Compound; Space group; System; experiment; Theory; Remark; Highest Γ-point phonon frequency [cm⁻¹]
HfO₂; P4₂/nmc; biaxially strained by +2.25% in the (001) plane, cell otherwise fixed; unstrained HfO2 (P21/c): highest zone-centre phonon 773 cm⁻¹ (Raman scattering); PBE; without LO-TO splitting; 610
WMo₂; P3̄m1; +3% [0001] uniaxial strain, lateral dimensions fixed; -; PET-OMat-S (machine-learned potential); without LO-TO splitting; 222
Pb₂HfTaO₆; P4/mmm; -; -; MACE-MPA-0 (machine-learned potential); without LO-TO splitting; 612
La₂AlRuO₆; P4/mmm; -; -; PET-OMat-S (machine-learned potential); without LO-TO splitting; 725
HfSi₅N₈; I4̄; -; -; GFN1-xTB (tight binding); without LO-TO splitting; 855
InGa₂AlS₆; Cm; -; -; MACE-MPA-0+D3(BJ) (machine-learned potential); without LO-TO splitting; 371
hcp Ag; P63/mmc; +0.5% uniaxial strain along [0001]; -; LDA; without LO-TO splitting; 184
Pb₂Ga₂S₅; P3̄m1; -; -; LDA; without LO-TO splitting; 305
In₅P₂As₃; Imm2; -; -; PET-MAD-S 1.6 (machine-learned potential); without LO-TO splitting; 315
Ag₃Cu₃Sn₂; Pm; -; -; PET-OMAD-S (machine-learned potential); without LO-TO splitting; 191
α-alane (AlH₃); -; at 1.5 gigapascals; -; WC; without LO-TO splitting; 1889
InGaAlP₃; P3m1; -; -; PBEsol; without LO-TO splitting; 446
LaAsAl2O6; R32; -; -; MACE-MPA-0 (machine-learned potential); without LO-TO splitting; 725
Cu₂GaAlO₄; P2/m; -; -; SevenNet-0 (machine-learned potential); without LO-TO splitting; 683
InGaS₂; R3m; -; -; optB88-vdW; without LO-TO splitting; 315
BaSnO₃; Pm3̄m; in the SrSnO₃ lattice; BaSnO3 (cubic perovskite, Pm-3m): highest zone-centre phonon 723 cm⁻¹ (single crystal, LO3 mode, flux-grown, far-IR spectroscopy); PBE; without LO-TO splitting; 624